First-principles data

| compound | space group | case | functional | average volume per atom [A^3/atom] | measured |
|---|---|---|---|---|---|
| MgMoO | P21/m | - | r²SCAN | 11.5 | - |
| BiZn3 | P-1 | - | r²SCAN+rVV10 | 19.9 | - |
| B3Ni5 | P4/ncc | - | r²SCAN | 8.4 | - |
| As6Ge3S | P21/c | - | r²SCAN+rVV10 | 24.3 | - |
| BiOF | I41md | - | r²SCAN | 20.2 | BiOF (P4/nmm): volume 14.57 Å³/atom (diffraction) |
| ScSnSbS5 | P21/m | - | r²SCAN+rVV10 | 25.8 | - |
| B2Os9Re9 | Pmm2 | - | r²SCAN | 13.5 | - |
| Hf3Te | C2/m | - | r²SCAN | 27.1 | - |
| GeSc2 | P-62m | ISPIN = 1 | r²SCAN | 20.6 | - |
| TiW3Si2 | P6122 | - | r²SCAN | 14.5 | - |
| GaO6Sc2Ti | P31m | - | r²SCAN+U | 11.1 | - |
| MnP-type iridium monosilicide | - | - | revTPSS | 13.8 | volume 13.99 Å³/atom (diffraction) |